First-principles data

compound  symmetry  theory  result  experiment
SnCSi6  Pm  GGA-PBE  D_calc 3.295 g/cm3; average nearest-neighbor distance 2.177 Å; mean interatomic distance between tin and its 4 nearest neighbouring atoms 2.598 Å; mean interatomic distance between carbon and its 4 nearest neighbouring atoms 2.009 Å  -
Zn2CdHg3S3Te3  Cm  r²SCAN  D_calc 6.495 g/cm3; average nearest-neighbor distance 2.500 Å; a-axis lattice constant 7.482 Å; b-axis lattice constant 12.97 Å; c-axis length 7.405 Å; β (conventional cell) 109.6 deg  -
La6YLuO12  R-3  GGA-PBE  D_calc 6.123 g/cm3; average nearest-neighbor distance 2.303 Å; a-axis lattice constant 10.11 Å; c-axis length 11.85 Å; mean interatomic distance between yttrium and its 6 nearest neighbouring atoms 2.275 Å; mean interatomic distance between lutetium and its 6 nearest neighbouring atoms 2.264 Å  -
ordered ZnS0.6Te0.2Se0.2  P1, no. 1  GGA-PBEsol  D_calc 4.895 g/cm3; average nearest-neighbor distance 2.364 Å; mean interatomic distance between selenium and its 4 nearest neighbouring atoms 2.443 Å; mean interatomic distance between tellurium and its 4 nearest neighbouring atoms 2.586 Å  -
In6Te4SeS  Cm, no. 8  PBE+D3(BJ)  D_calc 6.261 g/cm3; average nearest-neighbor distance 2.767 Å; a-axis lattice constant 12.07 Å; b-axis lattice constant 4.311 Å; c-axis length 14.20 Å; β (conventional cell) 109.9 deg  -
SrLaSn8  Amm2, no. 38  GGA-PBEsol  D_calc 7.130 g/cm3; average nearest-neighbor distance 3.157 Å; a-axis lattice constant 6.868 Å; b-axis lattice constant 4.648 Å; c-axis length 17.16 Å; mean interatomic distance between strontium and its 13 nearest neighbouring atoms 3.473 Å  -
TiSiO4  I41md, no. 109  r²SCAN  D_calc 4.254 g/cm3; average nearest-neighbor distance 1.788 Å; a-axis lattice constant 6.183 Å; c-axis length 5.715 Å; mean interatomic distance between titanium and its 6 nearest neighbouring atoms 1.943 Å; mean interatomic distance between silicon and its 6 nearest neighbouring atoms 1.810 Å  -
ScGa3O6  R3, no. 146  GGA-PBEsol  D_calc 5.540 g/cm3; average nearest-neighbor distance 1.964 Å; a-axis lattice constant 5.135 Å; c-axis length 13.79 Å; mean interatomic distance between scandium and its 6 nearest neighbouring atoms 2.145 Å; mean interatomic distance between gallium and its 6 nearest neighbouring atoms 2.011 Å  -
CuPt3Al12  Im-3m, no. 229  GGA-PBE  D_calc 6.649 g/cm3; average nearest-neighbor distance 2.757 Å; a-axis lattice constant 7.861 Å; mean interatomic distance between copper and its 12 nearest neighbouring atoms 2.751 Å; mean interatomic distance between platinum and its 12 nearest neighbouring atoms 2.789 Å  -
BaSe2  C2/c, no. 15  GGA-PBE  D_calc 4.814 g/cm3; average nearest-neighbor distance 2.730 Å; a-axis lattice constant 9.766 Å; b-axis lattice constant 4.994 Å; c-axis length 9.432 Å; β (conventional cell) 117.7 deg  density 4.94 g/cm³ (ThC2 type, X-ray diffraction), a = 9.82, b = 4.929, c = 9.335 Å (powder, Guinier X-ray diffraction, on the paper's own axes)
L12 Pd3Pt  Pm-3m  GGA-PBEsol  D_calc 14.57 g/cm3; average nearest-neighbor distance 2.747 Å; mean interatomic distance between platinum and its 12 nearest neighbouring atoms 2.747 Å; mean interatomic distance between palladium and its 12 nearest neighbouring atoms 2.747 Å  -
Sr4Mg2P3Cl3  C2/m, no. 12  GGA-PBEsol  D_calc 2.975 g/cm3; average nearest-neighbor distance 2.663 Å; a-axis lattice constant 17.59 Å; b-axis lattice constant 4.168 Å; c-axis length 9.411 Å; β (conventional cell) 104.5 deg  -
PtRu3Ni2Si3  Amm2  GGA-PBEsol  D_calc 10.38 g/cm3; average nearest-neighbor distance 2.316 Å; a-axis lattice constant 3.750 Å; b-axis lattice constant 9.969 Å; c-axis length 5.989 Å; mean interatomic distance between ruthenium and its 11 nearest neighbouring atoms 2.687 Å  -
YScAlN3  C2/c, no. 15  GGA-PBE  D_calc 4.772 g/cm3; average nearest-neighbor distance 2.145 Å; a-axis lattice constant 5.633 Å; b-axis lattice constant 9.550 Å; c-axis length 5.616 Å; β (conventional cell) 110.9 deg  -
Cs2PbCdCl6  P4/mmm, no. 123  r²SCAN  D_calc 4.033 g/cm3; average nearest-neighbor distance 2.887 Å; a-axis lattice constant 5.516 Å; c-axis length 10.80 Å; mean interatomic distance between chlorine and its 2 nearest neighbouring atoms 2.739 Å  -
L10 NiPd  P4/mmm, no. 123  GGA-PBEsol  D_calc 10.88 g/cm3; average nearest-neighbor distance 2.589 Å; mean interatomic distance between nickel and its 12 nearest neighbouring atoms 2.614 Å; mean interatomic distance between palladium and its 12 nearest neighbouring atoms 2.614 Å  -
Si4Ge3C  P-43m, no. 215  GGA-PBEsol  D_calc 3.964 g/cm3; average nearest-neighbor distance 2.142 Å; a-axis lattice constant 5.234 Å; mean interatomic distance between carbon and its 4 nearest neighbouring atoms 2.009 Å; mean interatomic distance between germanium and its 4 nearest neighbouring atoms 2.364 Å  -
ordered ZnSe0.25S0.75  P-43m, no. 215  LDA  D_calc 4.675 g/cm3; average nearest-neighbor distance 2.317 Å; a-axis lattice constant 5.373 Å; mean interatomic distance between sulfur and its 4 nearest neighbouring atoms 2.307 Å; mean interatomic distance between selenium and its 4 nearest neighbouring atoms 2.388 Å  -
W3ZrGeSi4  Cm, no. 8  r²SCAN  D_calc 10.19 g/cm3; average nearest-neighbor distance 2.609 Å; a-axis lattice constant 12.78 Å; b-axis lattice constant 4.611 Å; c-axis length 4.688 Å; β (conventional cell) 102.6 deg  -
ScAl2InO6  R3  GGA-PBEsol  D_calc 5.155 g/cm3; average nearest-neighbor distance 1.923 Å; a-axis lattice constant 5.105 Å; c-axis length 13.26 Å; mean interatomic distance between indium and its 6 nearest neighbouring atoms 2.190 Å; mean interatomic distance between aluminum and its 6 nearest neighbouring atoms 1.931 Å  -
Li8SeS3  Pm-3m  GGA-PBEsol  D_calc 2.038 g/cm3; average nearest-neighbor distance 2.471 Å; a-axis lattice constant 5.728 Å; mean interatomic distance between selenium and its 8 nearest neighbouring atoms 2.523 Å; mean interatomic distance between sulfur and its 8 nearest neighbouring atoms 2.467 Å  -
Ta8BC3  P422  r²SCAN  D_calc 15.82 g/cm3; average nearest-neighbor distance 2.412 Å; a-axis lattice constant 5.607 Å; c-axis length 4.988 Å; mean interatomic distance between boron and its 10 nearest neighbouring atoms 2.452 Å; mean interatomic distance between carbon and its 10 nearest neighbouring atoms 2.433 Å  -
MgZn4S2O3  Cm, no. 8  r²SCAN  D_calc 4.535 g/cm3; average nearest-neighbor distance 2.050 Å; a-axis lattice constant 17.98 Å; b-axis lattice constant 3.487 Å; c-axis length 4.823 Å; β (conventional cell) 105.5 deg  -
ordered In0.5Ga0.25Al0.25Sb0.75As0.25  Pmm2, no. 25  GGA-PBEsol  D_calc 5.281 g/cm3; average nearest-neighbor distance 2.628 Å; a-axis lattice constant 4.399 Å; b-axis lattice constant 8.837 Å; c-axis length 6.200 Å; mean interatomic distance between antimony and its 4 nearest neighbouring atoms 2.733 Å  -
ordered Ga0.5Sc0.5AlBN3  Cm, no. 8  GGA-PBE  D_calc 3.599 g/cm3; average nearest-neighbor distance 1.722 Å; a-axis lattice constant 10.96 Å; b-axis lattice constant 2.966 Å; c-axis length 7.894 Å; β (conventional cell) 99.71 deg  -
Pt6TaGeSi  P-6, no. 174  GGA-PBEsol  D_calc 17.38 g/cm3; average nearest-neighbor distance 2.511 Å; a-axis lattice constant 6.945 Å; c-axis length 3.322 Å; mean interatomic distance between germanium and its 3 nearest neighbouring atoms 2.613 Å; mean interatomic distance between tantalum and its 3 nearest neighbouring atoms 2.565 Å  -
Cd6Se3Te2S  Cm, no. 8  GGA-PBEsol  D_calc 5.627 g/cm3; average nearest-neighbor distance 2.621 Å; a-axis lattice constant 7.566 Å; b-axis lattice constant 13.12 Å; c-axis length 7.558 Å; β (conventional cell) 109.4 deg  -
AlIn3Sb4  P-43m  GGA-PBE  D_calc 5.114 g/cm3; average nearest-neighbor distance 2.779 Å; a-axis lattice constant 6.533 Å; mean interatomic distance between aluminum and its 4 nearest neighbouring atoms 2.729 Å; mean interatomic distance between indium and its 4 nearest neighbouring atoms 2.864 Å  -
Si2GeC  Pm, no. 6  GGA-PBE  D_calc 3.719 g/cm3; average nearest-neighbor distance 2.015 Å; a-axis lattice constant 6.173 Å; b-axis lattice constant 3.507 Å; c-axis length 11.62 Å; β (conventional cell) 90.42 deg  -
TcNi3  Pm-3m, no. 221  GGA-PBEsol  D_calc 10.07 g/cm3; average nearest-neighbor distance 2.519 Å; a-axis lattice constant 3.562 Å; mean interatomic distance between technetium and its 12 nearest neighbouring atoms 2.519 Å; mean interatomic distance between nickel and its 12 nearest neighbouring atoms 2.519 Å  -
Mg2Cd2HgSe5  C2  r²SCAN  D_calc 5.172 g/cm3; average nearest-neighbor distance 2.599 Å; a-axis lattice constant 13.53 Å; b-axis lattice constant 6.068 Å; c-axis length 9.574 Å; β (conventional cell) 134.8 deg  -
ordered Hf0.25Zr0.5Ti0.25Si0.75Ge0.25  Pm, no. 6  r²SCAN  D_calc 6.873 g/cm3; average nearest-neighbor distance 2.586 Å; a-axis lattice constant 5.246 Å; b-axis lattice constant 3.775 Å; c-axis length 6.903 Å; β (conventional cell) 90.45 deg  -